crystal  space group  case  functional  remark  result  lab value
IrCu  No. 187  using the NiCu cell parameters  SCAN  -  near-Fermi-level density of states (DOS, window half-width ≈ 0.2 eV) 0.814 states/eV per atom; Fermi-surface average of v_F 4.147 10⁵ m/s  -
Ba2SrSi6  No. 164  biaxially strained by -0.75% in the (10-10) plane  PBEsol  -  near-Fermi-level density of states (DOS, window half-width ≈ 0.2 eV) 0.315 states/eV per atom; strain-induced change in total energy 0.950 meV atom⁻¹; average in-plane normal stress (+ tensile, − compressive) -0.774 GPa  -
CuSnO2  -  sheet, +1.6% in-plane uniaxial strain perpendicular to the shortest lattice vector  PBEsol  doubtful  near-Fermi-level density of states (DOS, window half-width ≈ 0.2 eV) 0.278 states/eV per atom  -
NbTa3Si4  No. 25  using the ZrTa3Si4 cell parameters  PBE  -  near-Fermi-level density of states (DOS, window half-width ≈ 0.2 eV) 0.407 states/eV per atom  -
WMn  No. 166  -  SCAN  not the ground state  near-Fermi-level density of states (DOS, window half-width ≈ 0.2 eV) 0.974 states/eV per atom; Fermi-surface average of v_F 4.534 10⁵ m/s; spin polarisation near the Fermi level -10.49 %; maximum spin magnetic moment on a single atom 2.415 μ_B  -
Pd2Ni2GeSi3  No. 6  +1.5% biaxial strain parallel to (010), zero out-of-plane strain  TPSS  -  near-Fermi-level density of states (DOS, window half-width ≈ 0.2 eV) 0.285 states/eV per atom  -
Co2IrPd2Si5  No. 99  -  PBEsol  -  near-Fermi-level density of states (DOS, window half-width ≈ 0.2 eV) 0.577 states/eV per atom  -
CaCuP  No. 194  uniaxial strain ε = -3% along [0001]  rev-vdW-DF2  -  near-Fermi-level density of states (DOS, window half-width ≈ 0.2 eV) 0.122 states/eV per atom  -
NiPd  C2/m  -  PBE  -  near-Fermi-level density of states (DOS, window half-width ≈ 0.2 eV) 1.531 states/eV per atom; Fermi-surface average of v_F 2.335 10⁵ m/s; spin polarisation near the Fermi level -78.97 %; maximum spin magnetic moment on a single atom 0.849 μ_B  -
Hf3Zr2N5  No. 166  biaxially strained by -0.5% in the (0001) plane  PBE  -  near-Fermi-level density of states (DOS, window half-width ≈ 0.2 eV) 0.334 states/eV per atom; strain-induced change in total energy 0.868 meV atom⁻¹; average in-plane normal stress (+ tensile, − compressive) -2.278 GPa  -
Nb2S5  No. 139  -  PBE  -  near-Fermi-level density of states (DOS, window half-width ≈ 0.2 eV) 0.458 states/eV per atom  -
Pt3TeSSe4  No. 8  at 2 GPa  LDA  -  near-Fermi-level density of states (DOS, window half-width ≈ 0.2 eV) 0.248 states/eV per atom  -
MnCoPI  No. 156  -  PBEsol  -  near-Fermi-level density of states (DOS, window half-width ≈ 0.2 eV) 0.632 states/eV per atom; Fermi-surface average of v_F 2.910 10⁵ m/s; spin polarisation near the Fermi level 14.07 %; maximum spin magnetic moment on a single atom 3.663 μ_B  -
zirconium  No. 225  -  LDA  -  near-Fermi-level density of states (DOS, window half-width ≈ 0.2 eV) 1.526 states/eV per atom; Fermi-surface average of v_F 4.824 10⁵ m/s; directionally averaged bare plasma frequency 6.613 eV; ρ_0λ averaged over transport directions 5.821 10⁻¹⁶ Ω m²  -
FeNiB  No. 46  biaxially strained by +3.6% in the (001) plane  WC  -  near-Fermi-level density of states (DOS, window half-width ≈ 0.2 eV) 0.754 states/eV per atom; spin polarisation near the Fermi level -33.44 %; maximum spin magnetic moment on a single atom 1.882 μ_B  -
Ru2Co2Ni  R3m  on the lattice of Fe2Co2Ni  r2SCAN  -  near-Fermi-level density of states (DOS, window half-width ≈ 0.2 eV) 0.986 states/eV per atom; spin polarisation near the Fermi level -24.67 %; maximum spin magnetic moment on a single atom 1.858 μ_B  -
TiMoSe2S2  No. 187  biaxially strained by -3% in the (0001) plane  LDA  -  near-Fermi-level density of states (DOS, window half-width ≈ 0.2 eV) 0.307 states/eV per atom  -
Ga2Sb2PAs3  No. 8  -  PBE+D4  doubtful  near-Fermi-level density of states (DOS, window half-width ≈ 0.2 eV) 0.091 states/eV per atom  -
rutile copper(II) fluoride  No. 136  -  LDA  -  near-Fermi-level density of states (DOS, window half-width ≈ 0.2 eV) 1.020 states/eV per atom  -
BaCaVO4  No. 107  using the SrCaVO4 cell parameters  r²SCAN+rVV10  -  near-Fermi-level density of states (DOS, window half-width ≈ 0.2 eV) 0.285 states/eV per atom; spin polarisation near the Fermi level 85.78 %; maximum spin magnetic moment on a single atom 0.872 μ_B  -
TaVCN  P4/mmm  -  PBEsol  -  near-Fermi-level density of states (DOS, window half-width ≈ 0.2 eV) 0.658 states/eV per atom; Fermi-surface average of v_F 4.825 10⁵ m/s; spin polarisation near the Fermi level 17.72 %; maximum spin magnetic moment on a single atom 0.307 μ_B  -
TiNbO4  I-4m2  +0.75% uniaxial strain along [100]  PBE  -  near-Fermi-level density of states (DOS, window half-width ≈ 0.2 eV) 0.580 states/eV per atom; spin polarisation near the Fermi level 70.33 %; maximum spin magnetic moment on a single atom 0.352 μ_B; strain-induced change in total energy 0.227 meV atom⁻¹; uniaxial stress σ (positive in tension) 0.840 GPa  -
LiNiGa2  Fm-3m  -  vdW-DF2  -  near-Fermi-level density of states (DOS, window half-width ≈ 0.2 eV) 0.352 states/eV per atom; Fermi-surface average of v_F 8.224 10⁵ m/s  -
TiCu  No. 166  -  PBEsol  -  near-Fermi-level density of states (DOS, window half-width ≈ 0.2 eV) 1.100 states/eV per atom; elastic constant C11 159.1 GPa; elastic constant C12 112.6 GPa; elastic constant C13 87.74 GPa; elastic constant C33 259.3 GPa; elastic constant C44 38.85 GPa  -
palladium  No. 225  -  AM05  -  near-Fermi-level density of states (DOS, window half-width ≈ 0.2 eV) 2.141 states/eV per atom; Fermi-surface average of v_F 2.965 10⁵ m/s  -
CoAg  No. 65  -  PBEsol  -  near-Fermi-level density of states (DOS, window half-width ≈ 0.2 eV) 0.990 states/eV per atom; spin polarisation near the Fermi level -69.56 %; maximum spin magnetic moment on a single atom 1.694 μ_B  -
Fe3Si  Pm-3n  -  PBEsol  -  near-Fermi-level density of states (DOS, window half-width ≈ 0.2 eV) 0.816 states/eV per atom; spin polarisation near the Fermi level 0.55 %; Hill-averaged shear modulus G_H 103.3 GPa; Young's modulus E in the Hill approximation 264.4 GPa; elastic constant C11 400.7 GPa; elastic constant C12 100.3 GPa  Fe3Si (Fm-3m): shear modulus = 88 GPa (experimental value quoted from Rausch and Kayser), Young's modulus = 200 GPa (polycrystal, 293 K, flexural resonance)
Cr3AlB4  No. 47  uniaxial strain ε = +3% along [010]  r2SCAN  -  near-Fermi-level density of states (DOS, window half-width ≈ 0.2 eV) 0.432 states/eV per atom  -
Tc2Al  No. 139  uniaxial strain ε = -0.75% along [001]  PBE  -  near-Fermi-level density of states (DOS, window half-width ≈ 0.2 eV) 0.544 states/eV per atom; Fermi-surface average of v_F 4.354 10⁵ m/s  -
Nb2AsP  No. 44  +3% strain along the [010] axis, no transverse cell relaxation  optB88-vdW  -  near-Fermi-level density of states (DOS, window half-width ≈ 0.2 eV) 0.207 states/eV per atom; strain-induced change in total energy 12.90 meV atom⁻¹; uniaxial stress σ (positive in tension) 7.832 GPa  -
RuPtPdNi  No. 47  using the FePtPdNi cell parameters  vdW-DF-cx  -  near-Fermi-level density of states (DOS, window half-width ≈ 0.2 eV) 1.534 states/eV per atom; Fermi-surface average of v_F 2.966 10⁵ m/s; maximum spin magnetic moment on a single atom 0.000 μ_B  -
Ga2Hf3C4P  No. 160  -  PBE  -  near-Fermi-level density of states (DOS, window half-width ≈ 0.2 eV) 0.228 states/eV per atom  -